Simulation summary

Q: What does DFT-r2SCAN give for CaPd₂P₂ in P4/nmm?
A: The mean atomic volume is 17 Å³/atom.

Task: estimate the DFT-r2SCAN result for MgAu6Bi in P4/mmm.
Answer: mean atomic volume 19 Å³/atom

Q: What does DFT-r2SCAN give for Eu₈In₃ in P1̄?
A: The mean atomic volume is 35 Å³/atom.

Task: estimate the DFT-r2SCAN result for Ni₂TaIn in Fm3̄m.
Answer: mean atomic volume 14 Å³/atom

Task: estimate the DFT-r2SCAN result for SmFeB₄ in Pbam.
Answer: mean atomic volume 10 Å³/atom
When it is measured, the volume is 9.92 Å³/atom (diffraction).

Task: estimate the DFT-r2SCAN result for Sr₂MnS₂F₂ in P4̄m2.
Answer: mean atomic volume 20 Å³/atom

Q: What does r²SCAN+rVV10 give for C₃H₃NOS₂ in P2₁/c?
A: The mean atomic volume is 13 Å³/atom.
Experiment gives C3H3NOS2 (P21/c) a volume of 13.11 Å³/atom (173 K, diffraction).

Task: estimate the DFT-r2SCAN result for Ta4W3Mo4 in C2/m.
Answer: mean atomic volume 16 Å³/atom